{"formula": "gamma-zinc chloride", "case": "2D slab, 5 layers", "xc": "HSE06@PBE", "electron affinity [eV]": 3.40}
{"formula": "orthorhombic germanium selenide", "case": "2D slab, 2 layers", "xc": "DFT (PBE)", "electron affinity [eV]": 3.54, "measured": "GeSe (Pnma): electron affinity 4.27 eV (ionisation energy less the band gap)"}
{"formula": "orthorhombic barium calcium zirconium oxide BaCaZr2O6(100) slab", "sg": "Imm2", "case": "11.7 Å film", "xc": "DFT-LDA", "electron affinity [eV]": 2.03}
{"formula": "polar orthorhombic hafnium oxide(010) slab", "sg": "Pca2_1", "case": "15.1 Å film", "xc": "DFT-LDA", "electron affinity [eV]": 4.07, "measured": "HfO2 (phase not stated): electron affinity 2.5 eV"}
{"formula": "wurtzite aluminum nitride(10-10) slab", "sg": "P6_3mc", "case": "16.2 Å film", "xc": "RPBE", "electron affinity [eV]": 2.74, "measured": "AlN (wurtzite, P63mc): electron affinity 1.9 eV (298 K)"}
{"formula": "SrF2 (strontium fluoride)", "case": "slab model of the (111) surface, about 10 Å thick", "xc": "PBE+D3(BJ)", "electron affinity [eV]": 1.39}
{"formula": "monoclinic hafnium zirconium sulfide HfZrS4", "sg": "C2/m", "case": "2D slab, 2 layers", "xc": "HSE06@PBE", "electron affinity [eV]": 4.90}
{"formula": "rocksalt potassium chloride(110) slab", "case": "6.8 Å film", "xc": "r2SCAN meta-GGA", "electron affinity [eV]": 1.01, "measured": "KCl (Fm-3m): electron affinity 0.6 eV (published photoelectric threshold minus luminescence-excitation gap)"}
{"formula": "rhombohedral VGe2Sb(11-20) slab", "sg": "R3m", "case": "3.6 Å film", "xc": "DFT (PBEsol)", "electron affinity [eV]": 4.49}
{"formula": "HfSSe", "case": "2D slab", "xc": "SCAN", "electron affinity [eV]": 5.03}
{"formula": "wurtzite silver bromide(11-20) slab", "case": "4.4 Å film", "xc": "r2SCAN meta-GGA", "electron affinity [eV]": 3.51, "measured": "AgBr (Fm-3m): electron affinity 3.5 eV (p-type)"}
{"formula": "mohite (dicopper tin trisulfide)", "case": "(010) surface, 11.3 Å film", "xc": "DFT-LDA", "electron affinity [eV]": 4.98}
{"formula": "tetragonal indium gallium arsenide InGa2As3(100) slab", "sg": "I-4m2", "case": "8.3 Å film", "xc": "r2SCAN meta-GGA", "electron affinity [eV]": 3.87}
{"formula": "rhombohedral In2NAs(11-20) slab", "sg": "R3m", "case": "5.8 Å film", "xc": "DFT-LDA", "electron affinity [eV]": 4.77}
{"formula": "stishovite (SiO2)", "sg": "P42/mnm", "case": "(100) surface, 8.5 Å film", "xc": "DFT (PBE)", "electron affinity [eV]": 4.08, "measured": "SiO2 (phase not stated): electron affinity 0.9 eV"}
{"formula": "rhombohedral Al4C3", "sg": "R-3m", "case": "(11-20) surface, 5.0 Å film", "xc": "DFT-LDA", "electron affinity [eV]": 4.61}
{"formula": "monoclinic GeSiP2(010) slab", "sg": "Cm", "case": "6.9 Å film", "xc": "DFT (PBEsol)", "electron affinity [eV]": 4.70}
{"formula": "wurtzite boron phosphide(11-20) slab", "case": "4.8 Å film", "xc": "DFT (PBEsol)", "electron affinity [eV]": 5.62}
{"formula": "orthorhombic InBAsP(100) slab", "sg": "Pmn2_1", "case": "7.4 Å film", "xc": "HSE06@PBE", "electron affinity [eV]": 3.78}
{"formula": "Sn2PbGe3Se6", "case": "sheet", "xc": "DFT (PBE)", "remark": "doubtful", "electron affinity [eV]": 4.03}
{"formula": "BiSbSeSTe", "case": "2D slab", "xc": "HSE06@PBE", "electron affinity [eV]": 4.49}
{"formula": "GeSiO4", "sg": "I41md", "case": "(110) surface, 4.3 Å film", "xc": "PBE+D3", "electron affinity [eV]": 5.54}
{"formula": "chalcopyrite copper gallium diselenide(110) slab", "sg": "I-42d", "case": "5.9 Å film", "xc": "DFT (PBEsol)", "electron affinity [eV]": 4.74, "measured": "CuGaSe2 (I-42d): electron affinity 4 eV"}
{"formula": "tetragonal CrTaO4 (chromium tantalate)", "sg": "I4_1md", "case": "(110) surface, 9.3 Å film", "xc": "r2SCAN meta-GGA", "electron affinity [eV]": 5.00}